Task: estimate the DFT (PBE) result for Fe1 O6 Os1 Pb2 (space group I4mm, tetragonal).
Answer: heat of formation -1.1 eV per atom

Task: estimate the r2SCAN meta-GGA result for Ba1 F6 Ni2 (space group Fm-3m, cubic).
Answer: magnetic moment 0.0 μB per atom

Q: What does r2SCAN meta-GGA give for Cs3 Fe4 S6 (space group P-1, triclinic)?
A: The magnetic moment is 0.0 μB per atom.

Task: estimate the G0W0 with the Bethe-Salpeter equation (from r²SCAN) result for Br1 Cs2 N3 (space group P4/mbm, tetragonal).
Answer: calculated G0W0+BSE optical gap 4.56 eV, lowest direct exciton energy (G0W0+BSE) 4.56 eV and calculated Eb of the optical-gap exciton 2.32 eV

Q: What does r2SCAN meta-GGA give for Cu1 La1 Zn1 (space group P63/mmc, hexagonal) (without spin polarization)?
A: The compression modulus is 61 GPa.

Q: What does r²SCAN+rVV10 give for Zr3N3I2Cl2 (space group P1)?
A: The average volume per atom is 23 A^3/atom.

Q: What does r²SCAN+rVV10 give for I1 La2 O2 (space group P4/nmm, tetragonal)?
A: The D_calc is 5.51 g/cm^3, the formation energy with respect to competing phases is 23 meV/atom, the cohesive energy is 6.21 eV per atom and the DOS at EF is 0.24 per eV per atom.

Q: What does HSEsol give for Br4 Cs2 I2 Pd1 (space group P4/mmm, tetragonal) (without spin polarization)?
A: The heat of formation is -1.1 eV per atom.

Q: What does r²SCAN+U give for Cr2VO7 (space group P1)?
A: The calculated electronic band gap is 1.3 eV.

Task: estimate the r²SCAN+rVV10 result for In2 S1 Te1 (space group Pm, monoclinic).
Answer: magnetic moment 0.0 μB per atom

Q: What does DFT (PBE) give for Al1 Co1 Li3 (space group P4mm, tetragonal)?
A: The maximum local moment m_max is 0.34 μ_B, the Js is 0.02 T, the abs((N_↑ − N_↓)/(N_↑ + N_↓)) at EF is 0.0 % and the energy gain of the FM state over the most stable alternative spin configuration is 0.0 meV per magnetic atom.

Q: What does r2SCAN meta-GGA give for Fe1 Na1 Ni2 O6 (space group P1, triclinic) (remark: the magnetic order is undecided)?
A: The maximum local moment m_max is 3.80 μ_B and the Js is 0.00 T.

Q: What does r2SCAN meta-GGA give for B7 Be7 Os3 (space group Cm, monoclinic)?
A: The magnetic moment is 0.0 μB per atom.

Task: estimate the r2SCAN meta-GGA result for Cs3 F6 Sb1 (space group R3, rhombohedral).
Answer: average volume per atom 24 A^3/atom

Task: estimate the DFT (PBE) result for B2 Be5 Ca4 N8 (space group Cm, monoclinic) (without spin polarization).
Answer: D_calc 2.73 g/cm^3 and cohesive energy 5.31 eV per atom

Experimentally, Eu2VO4 (I4/mmm) has a volume of 13.06 Å³/atom (diffraction).
Task: estimate the r²SCAN+rVV10 result for Eu2VO4 (space group I4/mmm).
Answer: average volume per atom 13 A^3/atom

Task: estimate the r²SCAN+rVV10 result for Pb5O4S (space group Pmmn).
Answer: average volume per atom 21 A^3/atom

Q: What does r²SCAN+rVV10 give for Be1 Cu2 Si1 Te4 (space group I-4, tetragonal)?
A: The D_calc is 5.67 g/cm^3 and the cohesive energy is 3.57 eV per atom.

Q: What does r²SCAN+rVV10 give for Ca2 Pm3 S4 (space group P-3m1, trigonal)?
A: The average volume per atom is 25 A^3/atom.

Task: estimate the r2SCAN meta-GGA result for As4 La2 Zn1 (space group P-4m2, tetragonal).
Answer: D_calc 6.36 g/cm^3, formation energy with respect to competing phases 63 meV/atom, cohesive energy 4.06 eV per atom and DOS at EF 0.26 per eV per atom

Q: What does rev-vdW-DF2 give for LiClO4 (space group Cmcm)?
A: The magnetic moment is 0.0 μB per atom.

Task: estimate the r2SCAN meta-GGA result for Lu1 Ni2 Sb2 V1 (space group I-42d, tetragonal).
Answer: magnetic moment 0.3 μB per atom

Task: estimate the r2SCAN meta-GGA result for Mn3 Na5 P4 (space group P-42m, tetragonal).
Answer: heat of formation -0.6 eV per atom

Task: estimate the DFT (PBE) result for Er1 Ge3 Ir1 (space group I4mm, tetragonal).
Answer: average volume per atom 19 A^3/atom

Task: estimate the r2SCAN meta-GGA result for F4 K2 O1 Tc1 (space group P4/mmm, tetragonal).
Answer: D_calc 3.28 g/cm^3, formation energy with respect to competing phases 0 meV/atom and cohesive energy 4.45 eV per atom

Q: What does PBEsol, Reuss's bound at 300 K give for B6 Mo1 U2 (space group Pbam, orthorhombic)?
A: The Reuss lower bound on the bulk modulus at T = 300 K from GGA-PBEsol is 248 GPa.

Q: What does HSE06 hybrid DFT give for Al1 Mg1 N3 Zr1 (space group R3m, rhombohedral)?
A: The calculated electronic band gap is 2.7 eV.

Task: estimate the HSE06 hybrid DFT result for BaSrSnO4 (space group P4/nmm).
Answer: average volume per atom 16 A^3/atom

Q: What does DFT (PBE) give for Ga1 Hf1 Ir1 (space group P-62m, hexagonal)?
A: The heat of formation is -0.8 eV per atom.

Task: estimate the r²SCAN+rVV10 result for Sc2C (space group P63mc).
Answer: heat of formation -0.6 eV per atom

Q: What does r2SCAN meta-GGA give for Ca9 K1 (space group P4/mmm, tetragonal)?
A: The D_calc is 1.46 g/cm^3, the cohesive energy is 1.92 eV per atom and the DOS at EF is 1.172 per eV per atom.

Q: What does r²SCAN+rVV10 give for Co1 Ge1 Mg1 (space group P4/nmm, tetragonal) (remark: the magnetic order is undecided)?
A: The magnetic moment is 0.0 μB per atom.